Computed values

## Cu7Ag (Cmmm, no. 65)
r2SCAN results
main component Vzz of the EFG tensor at Ag: 0.95 ×10²¹ V/m²
EFG asymmetry (Ag): 0.69

## Sr2ZnSn3 (Cm)
r2SCAN results
optical absorption per unit volume of a small spherical particle in water between 400 and 700 nm: 12 μm²/μm³
optical absorption per unit volume of a small spherical particle in water between 700 and 1350 nm: 5.4 μm²/μm³

## Pt2AuZn (P4/mmm)
r2SCAN results
shear modulus: 49.0 GPa
elastic modulus (E): 136 GPa
ν: 0.39
crystal density: 17.8 g/cm³
K: 200 GPa
Ranganathan–Ostoja-Starzewski anisotropy index: 0.76

## CaRuO3 (I4/mcm)
r2SCAN results
average spin moment ms per Ru site including the moments it induces: 1.99 μB

## Au4BiSb3 (Pm-3m, no. 221)
r2SCAN results
spectral position of the reflectivity minimum: 570 nm
dip reflectivity R_dip: 76 %

## K4SnSiS6 (P1)
r2SCAN+rVV10 results
me* (10° from [001]): 0.85 m0
conduction-band effective mass 5° off the bc-plane normal: 1.7 m0
me* at 7° from b: 2.2 m0

## AlB2-type calcium disilicide
r2SCAN results
spectral position of the reflectivity minimum: 460 nm
dip reflectivity R_dip: 21 %

## Y3GaN (Cmcm)
r2SCAN results
average Bader charge of Y: 1.41 e
average Bader charge of Ga: -2.19 e
average Bader charge of N: -2.05 e

## Y2Ag2Te3Se (Cm)
r2SCAN+rVV10 results
second-order elastic constant C11: 98.9 GPa
second-order elastic constant C12: 17.1 GPa
second-order elastic constant C13: 37.6 GPa
second-order elastic constant C22: 92.9 GPa
second-order elastic constant C23: 42.5 GPa
second-order elastic constant C33: 68.5 GPa

## Ba4SbSe2Br (I4/mmm)
HSE06 results
theoretical E_gap: 1.1 eV

## BaCuF5 (Imma, no. 74)
r2SCAN results
modulus of the copper nuclear quadrupole coupling e²Qq/h: 40.7 MHz
max. NQR freq. (Cu): 20.4 MHz

## KNaTeCl6 (P312)
r2SCAN+rVV10 results
average Bader volume of K: 21.8 Å^3
average Bader volume of Na: 9.0 Å^3
average Bader volume of Te: 17.1 Å^3
average Bader volume of Cl: 35.6 Å^3

## Tl2SnAs2S6 (P-3)
r2SCAN+rVV10 results
rate of change of the band gap with pressure: 24.0 meV/GPa
theoretical band gap volume deformation potential: -0.79 eV
K: 33.0 GPa

## Ti3Se4 (P6_3/m, no. 176)
r2SCAN results
shear modulus: 41.2 GPa
elastic modulus (E): 99.3 GPa
ν: 0.21
crystal density: 5.00 g/cm³
K: 56.4 GPa
Ranganathan–Ostoja-Starzewski anisotropy index: 0.26

## K2Li2ThO4 (C2/m)
r2SCAN results
me* (3° from [001]): 0.50 m0
effective mass of electrons along the crystallographic b axis: 0.57 m0
conduction-band effective mass 3° off the bc-plane normal: 0.65 m0

## C7H6BrN3O (P-1, no. 2)
r2SCAN+rVV10 results
cell volume per atom: 10 Å³ per atom
observed: volume = 11.09 Å³/atom (293 K, diffraction)